Simulation summary

With PBE0@PBE, we obtain for alpha-Cs3Sb2Cl9 (P321) a calculated smallest direct gap of 3.625 eV. As measured, Cs3Sb2Cl9 (orthorhombic beta phase, Pnma) has an optical gap of 2.98 eV (UV-vis diffuse reflectance).
Calculations on WGeO4 (R-3m, rhombohedral) with DFT (PBEsol) yield a calculated smallest direct gap of 2.122 eV.
Calculations on CdZnW2O8 (P2) (-1.2% uniaxial strain along [100]) with DFT-LDA yield a calculated smallest direct gap of 2.850 eV.
Calculations on Ge2STe (Pm) (+1.6% biaxial strain in the (001) plane) with HSE06 hybrid DFT yield a calculated smallest direct gap of 0.570 eV.
Calculations on TaSbO5 (I4mm, tetragonal) (at p = 1.5 GPa) with optB88-vdW yield a calculated smallest direct gap of 1.921 eV.
Calculations on Zn2STe (R3m) (+1.5% uniaxial strain along [0001]) with DFT (PBE) yield a calculated smallest direct gap of 0.239 eV.
Calculations on Sc2CF2 (P-3m1, trigonal) with WC yield a calculated smallest direct gap of 1.341 eV.
Calculations on In2Ga3P2As3 (Imm2) (-4.5% uniaxial strain along [001]) with r2SCAN meta-GGA yield a calculated smallest direct gap of 0.846 eV.